First-principles data

With revPBE0, we obtain for K$_{2}$H$_{2}$SSe in Pm, monoclinic a calculated smallest direct gap of 4.973 eV.
Calculations on zinc sulfide in P3m1, trigonal with TASK yield a calculated smallest direct gap of 3.864 eV. Experiment gives ZnS (F-43m) a band gap of 3.7 eV (295 K, optical transmission).
With r2SCAN+D3(BJ), we obtain for ordered Al$_{0.75}$Ga$_{0.25}$P$_{0.5}$As$_{0.5}$ in Amm2, orthorhombic (-0.8% uniaxial strain along [100]) a calculated smallest direct gap of 1.761 eV.
Calculations on GaAl3N4 in P3m1 (+1.2% uniaxial strain along [0001]) with DD-r2SCANH yield a calculated smallest direct gap of 5.336 eV. Measurements on GaAl3N4 (alloy, P63mc) find a band gap of 5.2 eV (film, doped, 295 K, photoluminescence).
With DD-r2SCANH, we obtain for InAlP2 in P-4m2 (at 0.5 GPa) a calculated smallest direct gap of 2.332 eV. When Al0.5In0.5P (alloy, F-43m) is measured, the smallest direct gap is 2.69 eV (film, 5 K).
With RS-DDH, we obtain for CsBrF2 in R-3m a calculated smallest direct gap of 6.905 eV.
With GGA-PBEsol, we obtain for Mg$_{3}$STe$_{2}$ in Imm2, orthorhombic a calculated smallest direct gap of 2.009 eV.
Calculations on TlGaSSe in C2/m, monoclinic with evGW0@PBEsol yield a calculated smallest direct gap of 1.444 eV.
With BLYP, we obtain for Li$_{3}$PTeSe$_{3}$ in Cm, monoclinic (+1.5% biaxial strain in the (100) plane) a calculated smallest direct gap of 1.351 eV.
Calculations on CsCdSb in P6$_{3}$/mmc, hexagonal with r2SCANh yield a calculated smallest direct gap of 0.857 eV.
With LC-ωPBE, we obtain for GaAlN2 in P3m1 (-2.4% biaxial strain in the (10-10) plane) a calculated smallest direct gap of 9.874 eV.
With HSE, we obtain for MgBe$_{2}$SeS$_{2}$ in Cc, monoclinic a calculated smallest direct gap of 3.954 eV.
Calculations on CsZnSb in P6$_{3}$/mmc, hexagonal with HSE yield a calculated smallest direct gap of 1.163 eV and a hole mass (harmonic mean over directions) of 0.139 m_e.
With B3LYP+SOC, we obtain for Mg$_{3}$Zn$_{3}$GeO$_{8}$ in C2/m, monoclinic a calculated smallest direct gap of 4.338 eV.
With GW (G0W0 from PBE), we obtain for ZrSSe in P2$_{1}$/m, monoclinic (+1.5% biaxial strain in the (100) plane, other dimensions held) (remark: doubtful: the result may have an error that comes from the set-up or the analysis) a calculated smallest direct gap of 1.627 eV.
Calculations on Al$_{3}$PAs$_{2}$ in I$\bar{4}$m2, tetragonal (+2% biaxial strain in the (001) plane, other dimensions held) with HSE yield a calculated smallest direct gap of 2.580 eV.
With LDA, we obtain for ordered Si$_{0.5}$Sn$_{0.5}$ in P6$_{3}$mc, hexagonal (at 2 GPa) a calculated smallest direct gap of 0.383 eV.
With DD-RSH-CAM, we obtain for InAl$_{5}$P$_{6}$ in C222, orthorhombic a calculated smallest direct gap of 2.544 eV.
With DD-r2SCANH, we obtain for SrPb$_{2}$Br$_{5}$Cl in Cm, monoclinic a calculated smallest direct gap of 5.346 eV.
With HSE12, we obtain for SnSiO4 in I-4 a calculated smallest direct gap of 5.977 eV.
With LDA, we obtain for Pb$_{3}$SnO$_{6}$ in R$\bar{3}$, rhombohedral (at 1.5 GPa) a calculated smallest direct gap of 1.519 eV.
With LDA, we obtain for cesium tin chloride in I4/mcm, tetragonal (on the lattice of CsSnBr3) a calculated smallest direct gap of 0.960 eV. When unstrained CsSnCl3 (cubic perovskite, Pm-3m) is measured, the band gap is 2.83 eV (powder, 300 K, UV-visible diffuse reflectance).
With HSE06+D3, we obtain for orthorhombic silicon disulfide (+1.5% uniaxial strain along [100]) a calculated smallest direct gap of 4.486 eV.
With GW (G0W0 from HSE06), we obtain for Cd2SnO4 in Pbam a calculated smallest direct gap of 2.200 eV.
With evGW0@PBEsol, we obtain for strontium nitride bromide in R3m, rhombohedral a calculated smallest direct gap of 3.018 eV.
Calculations on ordered Mg$_{0.5}$Zn$_{0.5}$GeP$_{2}$ in I$\bar{4}$, tetragonal with GGA-PBEsol yield a calculated smallest direct gap of 1.251 eV.
Calculations on ordered Al$_{0.75}$Ga$_{0.25}$O in P1, triclinic with evGW@r2SCAN yield a calculated smallest direct gap of 5.205 eV.
With HSE, we obtain for monoclinic Ga2Na2Se3Te in C2, #5 a calculated smallest direct gap of 2.678 eV.
Calculations on GaB2As3 in Imm2 with r2SCAN+D4 yield a calculated smallest direct gap of 1.126 eV.
Calculations on CaCdSe2 in R-3m (on the lattice of CaMgSe2) with GGA-PBEsol yield a calculated smallest direct gap of 2.059 eV.
Calculations on ordered SrGaAlTe$_{0.5}$S$_{3.5}$ in Cm, monoclinic with HSE yield a calculated smallest direct gap of 3.799 eV.
Calculations on La$_{3}$TaO$_{7}$ in C222$_{1}$, orthorhombic with HSE yield a calculated smallest direct gap of 5.427 eV. Measurements on La3TaO7 (orthorhombic weberite, Cmcm) find a band gap of 4.6 eV.